Computed values

MnGaO3 [P63/mmc]
functional: r²SCAN
remark: without LO-TO splitting
highest phonon wavenumber at q = 0 (without LO–TO splitting): 661 cm⁻¹

YAl2 [P6/mmm]
functional: PET-OMat-S (machine-learned potential)
formation energy from the elements: -0.50 eV per atom
expt.: YAl2 (Fd-3m): formation enthalpy -151 kJ/mol, or -0.523 eV/atom (298 K)

LiNaRb₂Te₂ [No. 115], with the lattice vectors of Cs₂NaLiTe₂
functional: HSE06
calculated E_gap: 2.78 eV

Ti2CAs [R3m]
functional: PET-MAD-S 1.6 (machine-learned potential)
stiffness matrix element C44: 145.0 GPa
Hill-averaged Poisson ratio: 0.227
polycrystalline longitudinal sound velocity: 7.207 km/s
transverse elastic wave velocity in the polycrystal: 4.285 km/s
Debye temperature from elastic constants: 597.5 K

Sr3CaBr8 [I4/mmm], +3% uniaxial strain along [001]
functional: PET-MAD-S 1.6 (machine-learned potential)
lowest zone-center optical phonon frequency (negative if imaginary): -26.38 cm⁻¹

CNNb₂Ta₂ [No. 156], (0001)-plane biaxial strain: +2%, cell clamped out of plane
functional: r²SCAN
mean density of states in a window of roughly ±0.2 eV centred on EF: 0.394 states/eV per atom
strain energy: 19.28 meV per atom
average in-plane normal stress (+ tensile, − compressive): 10.71 GPa

3R-molybdenum disulfide [No. 160]
functional: GFN1-xTB (tight binding)
remark: doubtful: it relaxed to a cell whose proportions differ from the given one's by over 8%; without LO-TO splitting
highest phonon wavenumber at q = 0 (without LO–TO splitting): 403 cm⁻¹
expt.: MoS2 (P63/mmc): highest zone-centre phonon 470 cm⁻¹ (300 K, infrared reflectivity)

FrAgCu2Se2 [C2/m], +1% biaxial strain in the (010) plane
functional: r²SCAN
remark: without LO-TO splitting
highest phonon wavenumber at q = 0 (without LO–TO splitting): 326 cm⁻¹

AlAs₂B₂Sb [No. 44]
functional: r²SCAN
mean density of states in a window of roughly ±0.2 eV centred on EF: 0.085 states/eV per atom

trigonal barium disilicide [No. 164]
functional: HISS
calculated E_gap: 0.00 eV
expt.: BaSi2 (Pnma): band gap 1.3 eV

FeNi₂Pt₂ [No. 12]
functional: r²SCAN
mean density of states in a window of roughly ±0.4 eV centred on EF: 1.005 states/eV per atom
spin polarization around the Fermi energy: -53.37 %
maximum local spin moment: 3.123 μB

AgCNO [No. 63], -2% isotropic strain within the (100) plane
functional: optB88-vdW
calculated E_gap: 2.10 eV
expt.: unstrained AgCNO (Cmcm): optical gap 4.0 eV (optical)